tetragonal Nb2RuAg (space group P4/mmm), in the Nb2RuCu lattice / r2SCAN meta-GGA / calculated band gap Eg: 0.00 eV
trigonal Sr2TiVTe6 (space group P-3m1) / DFT (PBEsol) / calculated band gap Eg: 0.00 eV
TaWC (space group C2/m), -3.6% biaxial strain in the (001) plane, other dimensions held / DFT (PBE) / calculated band gap Eg: 0.00 eV
GaS (space group R3m), on the lattice of GaSe / r2SCAN+D4 / calculated band gap Eg: 1.24 eV [observed: GaS (3-layer polytype, R3m): band gap 2.53 eV (nanostructure, optical)]
orthorhombic HfWTi2O8 (space group Pmm2), biaxially strained by -0.75% in the (001) plane / DFT (PBEsol) / calculated band gap Eg: 0.00 eV
thenardite (sodium sulfate) (space group Fddd), +3% [100] uniaxial strain, lateral dimensions fixed / DFT-LDA / calculated band gap Eg: 5.08 eV
TiGeO4 (space group P-4m2) / GW (G0W0 from PBE) / calculated band gap Eg: 3.27 eV
Ga2SbAs3 (space group Imm2) / SCAN / calculated band gap Eg: 0.00 eV
hexagonal In2GaAlS6 (space group P-6m2) / HSE06@PBE / calculated band gap Eg: 1.02 eV
orthorhombic NbV2In (space group Ama2), biaxially strained by -0.75% in the (001) plane / DFT (PBEsol) / calculated band gap Eg: 0.00 eV
cubic indium monosulfide (space group Fm-3m), in the InSe lattice / PBEsol+SOC / calculated band gap Eg: 0.00 eV [observed: unstrained InS (orthorhombic, Pnnm): band gap 1.9 eV]
C40 tantalum disilicide, -2.25% (11-20) biaxial strain, out-of-plane dimension fixed / DFT-LDA / calculated band gap Eg: 0.00 eV [observed: unstrained TaSi2 (P6422): band gap 0 eV (a metal, no gap)]
rhombohedral sodium hexafluoroarsenate (space group R-3) / HSE06@PBE / calculated band gap Eg: 7.52 eV
tetragonal CdSnO2 (space group P4mm) / rSCAN / calculated band gap Eg: 0.82 eV
gallium telluride, isolated sheet, ε_biax = +1.6% in plane / HSE06 hybrid DFT / calculated band gap Eg: 1.91 eV
trigonal NbMo2 (space group P-3m1), [1-100]–[0001] shear strain: +4.5% / DFT (PBE) / calculated band gap Eg: 0.00 eV
LiHgC12 (space group P6/mmm), on the lattice of LiZnC12 / GFN1-xTB (tight binding) / calculated band gap Eg: 0.00 eV
cubic NbCo3 (space group Pm-3m), in the NbRu3 lattice / DFT-LDA / calculated band gap Eg: 0.00 eV
sphalerite (zinc sulfide), uniaxial [111] strain of +1.5% / GW (G0W0 from PBE) / calculated band gap Eg: 3.25 eV [observed: unstrained ZnS (zincblende, F-43m): band gap 3.8 eV (direct)]
PdO2 (space group I41/amd), -0.5% uniaxial strain along [001] / DFT (PBE) / calculated band gap Eg: 0.00 eV
rhombohedral LaAlH6 (space group R-3m), +1% (0001) biaxial strain, out-of-plane dimension fixed / GW (G0W0 from PBE) / calculated band gap Eg: 3.71 eV
trigonal CaSnPbCl6 (space group P312), biaxially strained by -1.2% in the (0001) plane / DFT (PBE) / calculated band gap Eg: 3.04 eV
HgB2TiO6 (space group R-3) / SCAN / calculated band gap Eg: 2.55 eV
cubic AlIn3P4 (space group P-43m) / HSE06@PBE / calculated band gap Eg: 1.99 eV [observed: AlIn3P4 (alloy, P63mc): band gap 2.05 eV (nanostructure, 300 K, cathodoluminescence)]
SnGe3 (space group P-3m1), -1.6% biaxial strain in the (0001) plane / HSE06 hybrid DFT / calculated band gap Eg: 0.00 eV
WSeTe, isolated sheet, ε_biax = +2.4% in plane / DFT (PBE) / calculated band gap Eg: 1.04 eV
trigonal Zn2SSe (space group P3m1), biaxially strained by +0.5% in the (0001) plane / HSE06@PBE / calculated band gap Eg: 2.39 eV
orthorhombic Ti3PdSi4 (space group Pmmm), external pressure of 16 GPa / DFT (PBE) / calculated band gap Eg: 0.00 eV
beta-silicon nitride (space group P63/m), uniaxial [0001] strain of +0.75% / HSE06@PBE / calculated band gap Eg: 5.62 eV [observed: unstrained Si3N4 (amorphous): band gap 5.0 eV (298 K)]
rhombohedral KNbSe3 (space group R3m), external pressure of 1.5 GPa / GW (G0W0 from LDA) / calculated band gap Eg: 0.66 eV
tetragonal In4Cl3Br (space group P4/mmm) / DFT (PBE) / calculated band gap Eg: 0.83 eV
hexagonal TaMo3Se8 (space group P-6m2), biaxially strained by +1.6% in the (0001) plane / DFT (PBE) / calculated band gap Eg: 0.00 eV